Crystal  Space group  System  Theory  Volume [Å³/atom]  experiment
trigonal Cd₃SSeTe  P3m1, no. 156  -  DFT-PBEsol  22.9  -
tetragonal YAgS₂  P-42₁m, no. 113  -  DFT (LDA)  20.4  -
ZrFe4Au  F-43m  -1% biaxial strain in the (001) plane  MACE-MPA-0 (machine-learned potential)  14.1  -
trigonal Sn₂As₂STe₄  P-3m1, no. 164  -  DFT (LDA)  26.8  -
CaMgAsCl  R-3m  -  PET-OMAD-S+D3(BJ) (machine-learned potential)  22.7  -
monoclinic SrAgO₂  C2/m, no. 12  [001] axis strained uniaxially by -1.2%  PET-MAD-S 1.6 (machine-learned potential)  15.3  -
tetragonal MgNb₂Si₂  P4/mbm, no. 127  -  SOGGA  15.7  -
MgSn2S2Se  Immm  -  DFT-PBEsol  22.7  -
tetragonal YV₂Ga₂  I4/mmm, no. 139  P = 10 GPa  DFT-PBEsol  15.8  -
zircon-type scandium orthovanadate  -  -  SCAN+rVV10  11.7  volume = 11.72 Å³/atom (diffraction)
tetragonal CaY₂InS  P4/mmm, no. 123  -  MS0  28.4  -
Mg2CdPd3Zn2  Immm  -  r2SCAN+rVV10  15.4  -
Ga4AlP2As3  R3m  +3% biaxial strain in the (0001) plane  hybrid DFT (HSE06)  23.0  -
Zr3Ti3Te4  Amm2  +2% uniaxial strain along [100]  rVV10  24.9  -
tetragonal disodium oxide  P4₂/mnm, no. 136  -  N12  16.3  Na2O (Fm-3m): volume = 14.25 Å³/atom (diffraction)
monoclinic Cd₇S₂Se₂Te₃  C2/m, no. 12  -  DFT-PBEsol  23.6  -
monoclinic Ag₂VPO₆  C2/m, no. 12  -2% (010) biaxial strain  DFT (r2SCAN)  11.8  unstrained Ag2VPO6 (C2/m): volume = 12.33 Å³/atom (diffraction)
Sc4Te5S  P-1  -  DFT (r2SCAN)  28.4  -
monoclinic BiGaO₃  Cm, no. 8  P = 9 GPa  DFT (r2SCAN)  11.9  -
HgSe  P42/mnm  -  r2SCANh  30.8  HgSe (F-43m): volume = 28.07 Å³/atom (diffraction)
Y3Zn2In  P4/mmm  -  GAM  24.8  -
trigonal SrMg₂N₂  P-3m1, no. 164  [1-100] axis strained uniaxially by -1.5%  PET-OMat-S (machine-learned potential)  14.6  -
tetragonal BaMgCu  P4/nmm, no. 129  -  hybrid DFT (HSE06)  31.4  -
rhombohedral Al₂PSb  R3m, no. 160  -  DFT (LDA)  24.0  -